Calculated properties

We ran hybrid DFT (HSE06) on Li2MoO4 in C2/c and found that its calculated Eg (direct) is 5.87 eV.
We ran DFT (r2SCAN) on orthorhombic FrAtBr in Cmmm, no. 65 and found that its cell volume per atom is 52.8 Å3/atom.
When monoclinic RbCo2O4 in P21/m, no. 11 is calculated with DFT (r2SCAN) (remark: the magnetic order is undecided), the total magnetic moment per atom is 0.14 μB per atom.
We ran hybrid DFT (HSE06) on RbAgHg2I6 in P1 and found that its calculated Eg is 2.50 eV.
We ran DFT (r2SCAN) on hexagonal LiInGe in P63mc, no. 186 and found that its calculated density is 5.15 g/cc, its energy above the convex hull of competing phases is 53 meV atom⁻¹, its cohesive energy is 2.89 eV per atom and its DOS(EF) is 0.009 per eV per atom.
We ran r2SCAN+U on orthorhombic NaLiFeO3 in Fdd2, no. 43 and found that its cell volume per atom is 9.7 Å3/atom.
We ran HSEsol on orthorhombic Rb2PtBrCl3 in Amm2, no. 38 and found that its calculated Eg (direct) is 3.33 eV, its calculated electronic band gap Eg with SOC included is 3.12 eV, its calculated density is 4.00 g/cc and its energy above the convex hull of competing phases is 1 meV atom⁻¹.
When Rb2LiIrI6 in P-3m1 is calculated with r2SCAN+rVV10, the total magnetic moment per atom is 0.00 μB per atom.
We ran r2SCAN+rVV10 on monoclinic molybdenum trioxide in P21/c, no. 14 and found that its cell volume per atom is 12.6 Å3/atom. Experiment gives MoO3 (Pnma) a volume of 12.69 Å³/atom (diffraction).
We ran vdW-DF3-opt2 on tetragonal silver tetrafluoroaurate in I4/mcm, no. 140 and found that its calculated density is 7.11 g/cc and its energy above the convex hull of competing phases is -69 meV atom⁻¹.
We ran HSEsol on monoclinic K3AgCl6 in P21/c, no. 14 and found that its calculated Eg is 1.53 eV.
We ran DFT (r2SCAN) on cubic Cs2RuPbH6 in Fm-3m, no. 225 and found that its total magnetic moment per atom is 0.00 μB per atom.
When hexagonal SrAuSb in P63/mmc, no. 194 is calculated with DFT (r2SCAN), the calculated density is 7.96 g/cc, the cohesive energy is 3.61 eV per atom and the DOS(EF) is 0.028 per eV per atom.
When tetragonal thorium nitride fluoride in P4/nmm, no. 129 is calculated with hybrid DFT (HSE06), the calculated Eg is 4.04 eV. In experiments on ThNF (R-3m), the band gap is 3.0 eV (approximate experimental value).
When CsYZnF6 in Imma is calculated with DFT (r2SCAN), the total magnetic moment per atom is 0.00 μB per atom.
When rhombohedral TlVF6 in R-3, no. 148 is calculated with an optimally tuned hybrid with spin-orbit coupling, the calculated Eg is 4.40 eV.